r²SCAN gives O₆PbSrZr₂ in P4/mmm, No. 123 an E_f of -3.15 eV per atom.
r²SCAN predicts that O₄RuTi in P4̄2₁m, No. 113 has a mean atomic volume of 10.5 Å³/atom.
HSE06@PBE gives KLaO₆Zr₂ in I4̄2m, No. 121 (-1.2% equibiaxial strain in (001)) a theoretical VBM–CBM gap of 5.77 eV.
GGA-PBE gives GeMg₄N₈Si₂Sn in P1, No. 1 (ε_[100] = +2.25%, uniaxial) a mean atomic volume of 12.1 Å³/atom.
PET-OMat-S (machine-learned potential) predicts that AlFe₉Ga₂ in I4/mmm, No. 139 (remark: without LO-TO splitting) has a highest phonon wavenumber at q = 0 (without LO–TO splitting) of 359 cm⁻¹.
GGA-PBEsol predicts that PdNiGe2 in Pmn21 (+3% uniaxial strain along [001]) has an electronic density of states near the Fermi level (within about 0.2 eV) of 0.291 states/eV per atom, a strain energy of 3.922 meV/atom and a tension-positive uniaxial stress of 3.005 GPa.
DFT-LDA gives CHfN₃Ti₃ in Amm2, No. 38 (+1.5% equibiaxial strain in (100)) an electronic density of states near the Fermi level (within about 0.2 eV) of 0.378 states/eV per atom.
Experiment gives Al0.5Ga0.5N (alloy, P63mc) an electronic permittivity of 4.4 (film, in the basal plane, infrared ellipsometry). GGA-PBEsol gives AlGaN₂ in P3m1, No. 156 (+2% (0001) biaxial strain, out-of-plane dimension fixed) a lowest zone-center optical phonon frequency (negative if imaginary) of 185.9 cm⁻¹, a mean electronic dielectric constant ε_∞ of 5.268, a mean long-wavelength refractive index of 2.295 and a refractive index difference n_e − n_o of 0.022.
GGA-PBEsol gives AlCScV in P6̄m2, No. 187 (ε_[112̄0] = -3%, uniaxial) a c of 14.04 Å, a crystallographic density D_x of 4.099 g/cm^3, a mean nearest-neighbour (NN) spacing of 2.260 Å, a shortest V–neighbor distance in the first coordination shell of 2.002 Å, a largest V–ligand distance in the first coordination shell of 2.040 Å and an average Poisson strain of 0.652 %.
GGA-PBEsol predicts that cubic O₃PbTi in Pm3̄m, No. 221 (at a pressure of 5 GPa) has a theoretical minimum direct energy gap of 1.568 eV.
DFT-LDA gives CaO₄Sn₂Zn in P4mm, No. 99 (at a pressure of 2 GPa) a mean atomic volume of 14.0 Å³/atom.
GGA-PBEsol predicts that Hg₂Se₃TeZn₂ in Pm, No. 6 (ε_[100] = +1.2%, uniaxial) has a length of lattice vector a of 7.090 Å, a unit-cell edge length b of 4.191 Å, a c of 7.248 Å, a crystallographic density D_x of 6.911 g/cm^3, a mean nearest-neighbour (NN) spacing of 2.547 Å and a shortest Te–neighbor distance in the first coordination shell of 2.625 Å.
PET-MAD-S 1.6 (machine-learned potential) predicts that Cu6TaNbTe8 in P-42m (+1.6% biaxial strain in the (110) plane) has a strain energy of 2.735 meV/atom and a direction-averaged in-plane stress σ_ip (positive for tension) of 0.991 GPa.
DFT-LDA predicts that In₃N₄Y in Pm3̄m, No. 221 has an arithmetic mean of the Voigt and Reuss shear moduli of 110.0 GPa, a VRH Young's modulus of 273.4 GPa, an elastic constant C11 of 304.9 GPa, an elastic constant C12 of 113.2 GPa, an elastic constant C44 of 120.5 GPa and a polycrystalline Poisson's ratio ν (Hill average) of 0.243.
PET-OMat-S (machine-learned potential) gives N₃Nb₂Zr in Immm, No. 71 (+2.4% (100) biaxial strain, out-of-plane dimension fixed) a strain energy of 24.30 meV/atom and a direction-averaged in-plane stress σ_ip (positive for tension) of 13.52 GPa.
PET-OMat-S (machine-learned potential) predicts that an atomically thin sheet of Pb₂SSe (uniaxial strain of -1% in the sheet plane, transverse to the shortest primitive vector) has a strain energy of 0.325 meV/atom and a uniaxial stress (tension positive) of -0.222 N/m.
rigid-ion Morse (force field) predicts that spinel Mg₂O₄Si has an energy relative to the Pnma phase of -76.22 meV/atom.
HSE06@PBE predicts that an atomically thin sheet of BiSbSeTe₂ (uniaxially strained by +1.5% along a shortest lattice vector) has a theoretical VBM–CBM gap of 1.11 eV.
GFN1-xTB (tight binding) predicts that GeSi2 in C2/m (+3% biaxial strain in the (001) plane, other dimensions held) has a strain energy of 21.11 meV/atom and a direction-averaged in-plane stress σ_ip (positive for tension) of 4.480 GPa.
PBE+U predicts that AlMg₃ in Pm3̄m, No. 221 has an elastic constant C44 of 26.29 GPa, a polycrystalline Poisson's ratio ν (Hill average) of 0.273, a polycrystalline longitudinal sound velocity of 6.195 km/s, an aggregate shear-wave velocity V_S of 3.464 km/s and a Debye characteristic temperature from elastic data of 415.6 K.
GGA-PBE gives O₁₀P₄SbTa in Pc, No. 7 (-1.5% equibiaxial strain in (010)) (remark: doubtful) a hole eff. mass (directional harmonic avg.) of 1.682 m_e.
SCAN gives AsNbPTa in Imm2, No. 44 a mean atomic volume of 16.4 Å³/atom.
MS2 predicts that Cu₂RuTa in P4/mmm, No. 123 has an E_f of -0.04 eV per atom.
r²SCAN gives Ge₂Hf₂NiPt in P4̄m2, No. 115 a crystallographic density D_x of 11.77 g/cm^3, a mean nearest-neighbour (NN) spacing of 2.555 Å, a length of lattice vector a of 4.206 Å, a c of 6.032 Å and a ⟨d_NN⟩ (Hf site, 10-fold coordination) of 2.828 Å.